First-principles data

GAM run on Zn2Hg2SSe3 (P3m1) finished: mean atomic volume = 27.6 Å3/atom
DFT-PBEsol run on Br6CaLi2Mg (R3) finished: shear modulus (VRH average) = 13.16 GPa, E_Hill = 34.09 GPa, C11 = 43.67 GPa, C12 = 18.80 GPa, C13 = 19.45 GPa
rVV10 run on C2HgN2 (I-42d) finished: mean atomic volume = 20.3 Å3/atom [lab value: volume = 20.90 Å³/atom (diffraction)]
DFT-r2SCAN run on C2Sn2TiZr3 (P3m1), +2.4% uniaxial strain along [11-20] finished: a-axis length = 3.335 Å, cell length c = 14.34 Å, crystal density = 6.914 g/cm³, average nearest-neighbor distance ⟨dNN⟩ = 2.446 Å, shortest Ti–X distance (X in the first shell) = 2.172 Å, d_max from Ti to its first coordination shell = 2.219 Å